[DFT (r2SCAN)] Hg5Se4Te (100) (I-4m2, No. 119), film thickness 8.8 Å: surface energy = 0.16 J/m2
[DFT (PBE)] monoclinic cobalt monogermanide (100) (C2/m, No. 12), film thickness 5.7 Å: calculated band gap = 0.00 eV; vs expt.: bulk CoGe (P213): band gap = 0 eV (metallic, no gap)
[DFT (PBE)] Y2ScInN4 (R-3m), (11-20) surface, 8.4 Å film (remark: doubtful: it includes the strain energy of another functional's geometry): surface energy = 2.04 J/m2
[DFT (PBE)] γ-TiCu (P4/nmm): density of states within about 0.4 eV of the Fermi level = 0.621 states/eV per atom